## NaNi₆SiSr₄Zn₂ (P3̄m1)
r2SCAN+rVV10 results
theoretical density: 4.58 g/cm3
energy above the convex hull of competing phases: 20 meV atom⁻¹
E_coh: 3.54 eV/atom
Fermi-level density of states: 0.55 per eV per atom

## EuZr3C2N2 (R-3m), (01-15) surface
r2SCAN results
specific surface energy: 1.81 J/m^2

## (0 3 1)-oriented CoMnSc surface (Imma)
r2SCAN results
specific surface energy: 1.91 J/m^2

## GeMn₃ (P4₂/n)
r2SCAN results
maximum on-site magnetic moment: 3.68 Bohr magnetons
magnetization: 0.00 T
abs(P(E_F)): 0.00 %
energy of the lowest non-ferromagnetic order relative to the ferromagnetic state: -78 meV per magnetic atom
lab value: GeMn3 (D0_22, I4/mmm): saturation magnetisation = 0.09 T (298 K); GeMn3 (P63/mmc): ordered moment = 2.5 μB (for Mn, roughly, at 100 K, by neutron diffraction, on a powder)

## S₁₇Se₆Zn₂₄ (Pm)
r2SCAN results
Young's modulus: 86 GPa

## O₄ScY (P2₁/m)
r2SCAN results
theoretical density: 4.66 g/cm3
energy above the convex hull of competing phases: 74 meV atom⁻¹
E_coh: 6.39 eV/atom

## LuO₄Tm (P2/m)
HSE06 results
remark: 4f levels left out
calculated lowest direct bandgap: 5.96 eV

## LuN₃W (C2/c)
r2SCAN results
total (electronic + ionic) dielectric constant ε_0 for screening of a point charge: 19.3

## CuIn₁₄S₁₆SbSe₁₆Sr₈ (Pm)
HSEsol results
calculated E_gap with SO coupling: 1.24 eV
theoretical density: 4.75 g/cm3
energy above the convex hull of competing phases: 35 meV atom⁻¹

## Hg₃S₄Zn (Cmcm)
r2SCAN results
formation energy: -0.36 eV/atom

## (112̄0)-oriented BrSSc surface (R3m)
r2SCAN+rVV10 results
specific surface energy: 0.78 J/m^2

## (0001)-oriented CsMgSiTe₃ surface (P3̄1m)
r2SCAN+rVV10 results
ionization energy (IE) calculated with a semilocal XC functional: 1.94 eV
CBM depth below vacuum (semi-local functional): -0.17 eV

## C₄SbTh₃ (I4̄2m)
r2SCAN+rVV10 results
total magnetic moment per atom: 0.00 μB per atom

## Ti8Si3N10 (R3m)
r2SCAN results
theoretical density: 4.63 g/cm3
energy above the convex hull of competing phases: 74 meV atom⁻¹
E_coh: 6.35 eV/atom
Fermi-level density of states: 0.23 per eV per atom

## Ni₂Sn₅ (I4/mmm)
r2SCAN results
volume per atom: 21.4 Å3/atom

## Na4TiO4 (Cmcm)
PBE0 results
calculated lowest direct bandgap: 5.58 eV
theoretical density: 2.69 g/cm3
energy above the convex hull of competing phases: 46 meV atom⁻¹